Simulation summary

crystal, space group, system, functional, remark, result, experimental value
iron diboride (FeB2), "P6/mmm, no. 191", -, WC, -, volume 7.2 Å³ per atom, volume 8.12 Å³/atom (diffraction)
Y2Pd12BiAs, "I4/mmm, no. 139", -, DFT-r2SCAN, -, density of states within about 0.4 eV of the Fermi level 0.464 states/eV per atom, -
Bi2Te3, P-3m1, -, DFT (LDA), -, calculated smallest direct gap 0.583 eV, Bi2Te3 (R-3m): smallest direct gap 0.18 eV
C4H24Cl2N8NiO8S4, P-1, -, DFT-HSE06, doubtful: it includes the strain energy of another functional's geometry, formation energy -0.46 eV per atom, -
ScB2N3, "P63/m, no. 176", -, evGW0@r2SCAN, -, calculated smallest direct gap 3.259 eV, -
ZrS2I2, "P-1, no. 2", "(001) biaxial strain, ε = +0.5%", HSE06+D3, -, lattice constant a 7.206 Å; lattice constant b 7.222 Å; lattice constant c 8.030 Å; density 4.248 g/cm³; mean distance to the nearest neighbour 2.512 Å; shortest distance from Zr to its first shell of neighbours 2.579 Å, -
Sc2MnCuSn4, "Amm2, no. 38", at the lattice parameters of Sc2MnCuGa4, DFT-r2SCAN, -, calculated band gap 0.00 eV, -
MnFePtCo, "Imm2, no. 44", -1.2% axial strain in the [100] direction, DFT (LDA), -, density of states within about 0.4 eV of the Fermi level 1.455 states/eV per atom; largest spin moment on one atom 2.089 μB, -